We ran PBEsol on CoPd (Pmma) ((001) plane strained biaxially by -3%) and found that its lattice constant a is 4.096 Å, its lattice constant b is 2.557 Å, its lattice constant c is 4.694 Å, its density is 11.17 g/cm³, its mean distance to the nearest neighbour is 2.520 Å and its shortest distance from Co to its first shell of neighbours is 2.486 Å.
We ran r²SCAN on K2LaRuO6 (Fm-3m) and found that its lattice constant a is 8.489 Å, its density is 4.498 g/cm³ and its mean distance to the nearest neighbour is 2.153 Å.
When Bi3Se4 (R-3m) (-1% uniaxial strain along [0001]) is calculated with r2SCAN+D3(BJ), the lattice constant a is 4.331 Å, the lattice constant c is 37.38 Å, the density is 7.735 g/cm³, the mean distance to the nearest neighbour is 2.903 Å, the shortest distance from Se to its first shell of neighbours is 2.852 Å and the longest distance from Se to its first shell of neighbours is 3.166 Å. Experimentally, unstrained Bi3Se4 (R-3m) has a = 4.23, c = 40.4 Å (powder XRD).
We ran PBEsol on Au₅Cr (Pm) and found that its lattice constant a is 2.864 Å, its lattice constant b is 4.732 Å, its lattice constant c is 7.491 Å, its density is 17.26 g/cm³, its mean distance to the nearest neighbour is 2.795 Å and its β of the conventional cell is 100.7 °.
We ran r²SCAN on As₄C₂ClFLa₂ (Pm) and found that its lattice constant a is 6.201 Å, its lattice constant b is 5.021 Å, its lattice constant c is 8.091 Å, its density is 4.334 g/cm³, its mean distance to the nearest neighbour is 2.113 Å and its β of the conventional cell is 93.90 °.
When C34H20F4O2 (P-1) (at 6 GPa) is calculated with r2SCAN+D3(BJ), the lattice constant a is 5.742 Å, the lattice constant b is 8.655 Å, the lattice constant c is 10.96 Å, the density is 1.872 g/cm³, the mean distance to the nearest neighbour is 1.171 Å and the shortest distance from C to its first shell of neighbours is 1.073 Å. In experiments on C34H20F4O2 (P-1), a = 6.081, b = 9.267 Å (single crystal, 93.1 K, single-crystal X-ray diffraction, on the paper's own axes).
When CMo₃NRu (Imm2) is calculated with r²SCAN, the lattice constant a is 4.167 Å, the lattice constant b is 4.184 Å, the lattice constant c is 8.275 Å, the density is 9.552 g/cm³, the mean distance to the nearest neighbour is 2.095 Å and the shortest distance from Ru to its first shell of neighbours is 2.099 Å.
We ran r²SCAN on Ni₄PtSr (P6̄m2) and found that its lattice constant a is 5.150 Å, its lattice constant c is 4.001 Å, its density is 9.351 g/cm³ and its mean distance to the nearest neighbour is 2.552 Å.
We ran r2SCAN+rVV10 on GaBN2 (Aem2) and found that its lattice constant a is 5.811 Å, its lattice constant b is 6.116 Å, its lattice constant c is 4.792 Å, its density is 4.233 g/cm³ and its mean distance to the nearest neighbour is 1.552 Å.
We ran r²SCAN on MoO₈Ta₂ (Cmm2) (at 5 gigapascals) and found that its lattice constant a is 3.763 Å, its lattice constant b is 20.51 Å, its lattice constant c is 3.863 Å, its density is 6.528 g/cm³, its mean distance to the nearest neighbour is 1.873 Å and its shortest distance from Mo to its first shell of neighbours is 1.715 Å.
When Ca₄O₅S₃Sn₂ (Pm) ((001) plane strained biaxially by -1%) is calculated with HSE06, the lattice constant a is 6.590 Å, the lattice constant b is 3.432 Å, the lattice constant c is 10.98 Å, the density is 3.949 g/cm³, the mean distance to the nearest neighbour is 2.256 Å and the shortest distance from Ca to its first shell of neighbours is 2.240 Å.
When β-silver bismuth selenide (at 3 gigapascals) is calculated with HSE06, the lattice constant a is 4.117 Å, the lattice constant c is 19.41 Å, the density is 8.304 g/cm³, the mean distance to the nearest neighbour is 2.855 Å, the shortest distance from Ag to its first shell of neighbours is 2.835 Å and the longest distance from Ag to its first shell of neighbours is 2.835 Å. When AgBiSe2 (P-3m1) at ambient pressure is measured, the density is 7.95 g/cm³ (300 K, X-ray density). When AgBiSe2 (R-3m) at ambient pressure is measured, a = 4.165, c = 19.793 Å (diffraction).